First-principles data

Q: What does hybrid DFT (HSE06) give for a Ni substitutional on Ta in LiNbO3-type LiTaO3 (1/8 substitution) (remark: doubtful)?
A: The theoretical widest gap near the Fermi level is 1.308 eV.
When undoped LiTaO3 (near-stoichiometric ferroelectric LiTaO3, R3c) is measured, the optical gap is 4.7 eV (UV-visible-NIR absorption).

Q: What does hybrid DFT (HSE06) give for orthorhombic Ga7AsSb6 in Imm2?
A: The theoretical widest gap near the Fermi level is 0.658 eV and the theoretical gap between filled and empty levels is 0.658 eV.

Q: What does PBE0 give for a Pt substitutional on Al (site 4 of 4) in kyanite (Al2SiO5) (1/8 substitution)?
A: The theoretical widest gap near the Fermi level is 3.251 eV, the theoretical gap between filled and empty levels is 3.251 eV, the net spin moment of the cell is 1 μB and the largest spin moment on one atom is 0.593 μB.
As measured, undoped Al2SiO5 (kyanite, P-1) has a band gap of 9.4 eV (300 K, normal-incidence specular reflectance).

Q: What does DFT (LDA) give for a neutral Ga monovacancy (site 3 of 4) in triclinic In2Ga2SSe3 in P1 (supercell size: 32 atoms)?
A: The theoretical widest gap near the Fermi level is 0.697 eV and the theoretical gap between filled and empty levels is 0.000 eV.

Q: What does hybrid DFT (HSE06) give for a neutral Sn-on-Si antisite (site 4 of 15) in monoclinic SnSi15 in Cm (supercell size: 48 atoms)?
A: The theoretical widest gap near the Fermi level is 0.327 eV and the theoretical gap between filled and empty levels is 0.327 eV.

Task: estimate the DFT (r2SCAN) result for In substituting for Mg in chalcopyrite MgSiP2 in I-42d (1 in 10).
Answer: theoretical widest gap near the Fermi level 1.617 eV and theoretical gap between filled and empty levels 0.000 eV
Measurements on undoped MgSiP2 (I-42d) find a band gap of 2.2 eV.

Q: What does hybrid DFT (HSE06) give for Al substituting for Ga (site 2 of 6) in Ga3P2As in P3m1 (1 in 24)?
A: The theoretical widest gap near the Fermi level is 1.750 eV and the theoretical gap between filled and empty levels is 1.750 eV.

Q: What does hybrid DFT (HSE06) give for tetragonal scheelite BiVO4 in I41/a?
A: The theoretical widest gap near the Fermi level is 3.291 eV and the theoretical gap between filled and empty levels is 3.291 eV.

Q: What does DFT (r2SCAN) give for a S substitutional on O in rhombohedral Ca4IrO6 in R-3c (1/24 substitution) (remark: doubtful: the cells may differ in a second way, such as a distortion that only some of them made, so their differences needn't come from the stated change)?
A: The theoretical widest gap near the Fermi level is 2.014 eV and the theoretical gap between filled and empty levels is 0.080 eV.

Q: What does PBE0 give for roquesite (CuInS2)?
A: The theoretical widest gap near the Fermi level is 1.961 eV and the theoretical gap between filled and empty levels is 1.961 eV.
When it is measured, the band gap is 1.53 eV (chalcopyrite, single crystal, 300 K, spectroscopic ellipsometry).

Task: estimate the DFT (LDA) result for a N substitutional on O (site 8 of 9) in monoclinic Al2O3 in Pm (1/18 substitution).
Answer: theoretical widest gap near the Fermi level 3.012 eV and theoretical gap between filled and empty levels 1.052 eV
Measurements on undoped Al2O3 (phase not stated) find a band gap of 9.2 eV.

Task: estimate the DFT (LDA) result for cubic WO3 in Pm-3m.
Answer: theoretical widest gap near the Fermi level 0.535 eV and theoretical gap between filled and empty levels 0.535 eV
Experiment gives WO3 (P21/c) a band gap of 2.8 eV (n-type).

Q: What does hybrid DFT (HSE06) give for a neutral Fr vacancy in FrRbMnF6 in F-43m (36-atom cell)?
A: The theoretical widest gap near the Fermi level is 4.927 eV, the theoretical gap between filled and empty levels is 0.368 eV, the net spin moment of the cell is 11 μB and the largest spin moment on one atom is 2.775 μB.

Q: What does TM give for rhombohedral K2BaCr2O8 in R-3m?
A: The theoretical widest gap near the Fermi level is 2.845 eV and the theoretical gap between filled and empty levels is 2.845 eV.

Q: What does PBEsol0 give for zinc-blende BeSe in F-43m?
A: The theoretical widest gap near the Fermi level is 4.214 eV and the theoretical gap between filled and empty levels is 4.214 eV.
Experimentally, it has a band gap of 4.3 eV (adamantine, 300 K).

Q: What does DD-RSH-CAM give for a Te substitutional on Sn in orthorhombic Sr2SnO4 in Cmce (1/4 substitution)?
A: The theoretical widest gap near the Fermi level is 4.291 eV and the theoretical gap between filled and empty levels is 4.291 eV.
Measurements on undoped Sr2SnO4 (Cmce) find an optical gap of 4.6 eV (roughly, at an unstated temperature, by optical absorption).

Task: estimate the hybrid DFT (HSE06) result for triclinic RuSi4P4 in P1.
Answer: theoretical widest gap near the Fermi level 2.224 eV and theoretical gap between filled and empty levels 2.224 eV
Measurements on it find an optical gap of 1.9 eV (at an unstated temperature, by diffuse reflectance).

Task: estimate the hybrid DFT (HSE06) result for In2Al3PAs4 in R3m.
Answer: theoretical widest gap near the Fermi level 1.403 eV and theoretical gap between filled and empty levels 1.403 eV

Task: estimate the DFT (r2SCAN) result for an In substitutional on Pb in orthorhombic PbBrI in Pnma (1/8 substitution).
Answer: theoretical widest gap near the Fermi level 1.323 eV and theoretical gap between filled and empty levels 0.531 eV

Q: What does DD-r2SCANH give for a neutral P monovacancy (site 5 of 5) in monoclinic Ba2P7Br in P21/m (supercell size: 40 atoms) (remark: doubtful)?
A: The theoretical widest gap near the Fermi level is 1.209 eV.

Q: What does GW (G₀W₀@r2SCAN) give for a neutral S vacancy (site 1 of 3) in Hg2Zn2S3Se in Pm (32-atom cell)?
A: The theoretical widest gap near the Fermi level is 1.995 eV and the theoretical gap between filled and empty levels is 1.995 eV.

Task: estimate the DD-r2SCANH result for monoclinic Y3Sc2GaN6 in Cm.
Answer: theoretical widest gap near the Fermi level 1.841 eV and theoretical gap between filled and empty levels 1.841 eV

Task: estimate the LAK result for a Sn substitutional on Al in tetragonal CuAlBr4 in P-42c (1/4 substitution).
Answer: theoretical widest gap near the Fermi level 1.969 eV and theoretical gap between filled and empty levels 0.000 eV
Experiment gives undoped CuAlBr4 (P-42c) an optical gap of 4.39 eV (powder, diffuse reflectance onset).

Task: estimate the r2SCANh result for a neutral K monovacancy (6-fold site) in trigonal K3NaP2O6F2 in P-3m1 (supercell size: 28 atoms) (remark: doubtful: the run may have ended in a false, metastable or unconverged electronic or spin state).
Answer: theoretical widest gap near the Fermi level 5.880 eV